First-principles data

| Crystal | Symmetry | System | Theory | Remark | Result | experiment |
|---|---|---|---|---|---|---|
| Cs2AgNiO4 | No. 38 | - | r²SCAN+U | - | ρ 4.44 g/cm³; decomposition energy ΔEd (compound minus competing phases) 21 meV/atom | - |
| karrooite (MgTi2O5) | No. 63 | - | r²SCAN, of the electrons alone, at long wavelengths | - | refractive index anisotropy (Δn) 0.135; n 2.168 | refractive index = 2.23 (at 589 nm, greatest principal value) |
| Sc3ZrN4 | No. 166 | - | phonons alone in r²SCAN, at 300 K | - | electron mean free path λ at 300 K (r2SCAN, with any SOC correction) 11.1 nm; phonon-limited electrical resistivity at 300 K (r2SCAN, including any spin-orbit correction) 21.45 micro-ohm cm | - |
| GeNb9O9Br20F | No. 8 | - | r2SCAN | - | average volume per atom 24.5 Å^3/atom | - |
| Li3Pd4Be16Si | No. 215 | spin-orbit: if heavy | r2SCAN | - | phonon-limited resistivity at 300 K along the most conductive direction (r2SCAN, with any spin-orbit correction) 15.42 micro-ohm cm; r2SCAN electrical resistivity anisotropy ratio (max/min, including any SOC correction) 1.00; phonon contribution to the resistivity at 77 K from Ziman's formula with the r2SCAN functional and any spin-orbit coupling (SOC) correction 0.96 micro-ohm cm; temperature coefficient of the phonon-limited resistivity at 300 K 0.491 % per K; electron transport relaxation time τtr at 300 K (Drude model, r2SCAN, incl. any SOC correction) 22.8 fs; plasma frequency (r2SCAN, with any SOC correction) 3.73 eV | - |
| Mg4VO5 | No. 166 | temperature: 300 | Boltzmann equation in r²SCAN+U | without scattering by spins | r2SCAN+U direction-averaged lattice thermal conductivity κL at 300 K 26.9 W/(m K); r2SCAN+U BTE phonon thermal conductivity κph in the direction of poorest heat conduction at 300 K 18.82 W/(m K); lattice thermal conductivity anisotropy κ_max/κ_min at 300 K (r2SCAN+U, BTE) 1.64 | - |
| Be4Al7CrO16 | No. 6 | - | r²SCAN+U | - | wavenumber of the softest optical phonon 166 cm^-1 | - |
| alpha-LiAlO2 | R-3m | - | r2SCAN | - | bulk modulus B 156 GPa | - |
| MnSiP5 | Cm | - | r2SCAN | - | ρ 3.74 g/cm³; decomposition energy ΔEd (compound minus competing phases) 32 meV/atom; atomisation energy per atom 3.81 eV per atom | - |
| LiGe2SbTe4 | No. 160 | - | r²SCAN+rVV10 | - | average volume per atom 27.4 Å^3/atom | - |
| sulvanite-type Cu3VTe4 | P-43m | temperature: 300, mass of: V, mass: 180.9 | Boltzmann equation in r²SCAN, with V's mass set to 180.9 | - | share of κ_lat due to interband phonon tunnelling at 300 K (r2SCAN, Boltzmann equation, mass substitution on one element) 0.82 %; four-phonon contribution to the total scattering rate of heat-carrying phonons at 300 K with one element's mass modified (BTE, r2SCAN) 9.0 %; phonon MFP at 50% κL accumulation at 300 K from the r2SCAN BTE with the atomic mass of one element modified 107.9 nm; lattice thermal conductivity along the a axis at 300 K from the Boltzmann transport equation in r2SCAN with the atomic mass of one element changed 5.81 W/(m K); b-axis lattice thermal conductivity at 300 K (BTE, r2SCAN) with the atomic mass of one element changed 5.81 W/(m K); phonon thermal conductivity in the c direction at 300 K from the BTE with r2SCAN force constants and one element assigned a different mass 5.81 W/(m K) | - |
| La3BiO3Se3 | R-3m | - | r²SCAN+rVV10 | - | average volume per atom 22.7 Å^3/atom | - |
| Sr2YbMgSi2O8 | No. 14 | - | r2SCAN | - | magnetic moment 0.00 μB/atom | - |
| Ba3Ir2O9 | No. 194 | - | HSE06 | - | theoretical Eg 2.25 eV | - |
| TaBeSi | No. 194 | - | r2SCAN | - | root-mean-square Fermi speed ⟨v_F²⟩^(1/2) 7.39 10⁵ m/s; intraband plasma frequency for a-axis polarisation 5.42 eV; plasma frequency for light polarized along b 5.42 eV; Drude plasma frequency for E ∥ c 6.25 eV | - |
| CaNd6Sc7Te14 | R-3 | - | r2SCAN | - | ρ 6.21 g/cm³; decomposition energy ΔEd (compound minus competing phases) 55 meV/atom; density of states at the Fermi level 0.53 per eV per atom | - |
| Rh2SiAs2Te | P21 | - | HSEsol | - | theoretical direct band gap 1.02 eV; ρ 8.04 g/cm³ | - |
| Ti8C3N4 | C2/m | - | linear response in r²SCAN | - | electron-phonon coupling constant λ 0.28 | - |
| CaSnTe2 | No. 15 | gap: HSE06, wavelength: 1064, thickness: 500 | an independent-particle absorption spectrum with spin-orbit coupling (r²SCAN, with HSE06's shift) | - | theoretical energy of the absorption threshold above the fundamental gap, including spin–orbit interaction 0.08 eV; refractive index at 1064 nm including spin-orbit coupling 3.99; birefringence at 1064 nm with SOC 0.084 | - |
| ZrNb3O6(21-31) | No. 148 | - | r2SCAN | - | E_surf 1.26 J m-2 | - |
| pyrochlore Lu2Ti2O7 | - | - | PBEsol | - | E_form -3.37 eV per atom | - |
| pyrochlore Sc2Si2O7 | Fd-3m | - | r²SCAN+rVV10 | - | average volume per atom 9.1 Å^3/atom | Sc2Si2O7 (C2/m): volume = 11.47 Å³/atom (diffraction) |
| DyTaN2 | Pnma | (014) surface | r2SCAN | - | E_surf 2.05 J m-2 | - |
| BeGaNS | No. 29 | - | r2SCAN | - | ε∞ (r2SCAN) 5.46 | - |
| LaAgO2 | P63/mmc | - | r2SCAN | - | magnetic moment 0.00 μB/atom | - |
| LaMn2Ge2 | No. 139 | - | r2SCAN | - | E_form -0.66 eV per atom | - |
| CaLaWO4F3 | No. 9 | - | PBEsol | - | average volume per atom 13.5 Å^3/atom | - |
| Y7Ta3O18 | No. 2 | - | r²SCANh | - | magnetic moment 0.00 μB/atom | - |
| MgCoIrS4 | No. 74 | - | r2SCAN | - | rigidity modulus 46 GPa; Young's modulus 121 GPa | - |
| TlGeO3 | Pm-3m | - | r²SCAN+rVV10 | - | average volume per atom 10.9 Å^3/atom | - |
| Cs2CaCdF6 | No. 225 | - | HSE06 | - | theoretical Eg 7.50 eV | - |
| CsCl-type TaW | - | spin-orbit: if heavy | the Boltzmann equation for a metal (r²SCAN, scaled by Ziman's formula, with PBEsol's spin-orbit correction) | - | phonon contribution to the resistivity at 77 K from Ziman's formula with the r2SCAN functional and any spin-orbit coupling (SOC) correction 1.08 micro-ohm cm | - |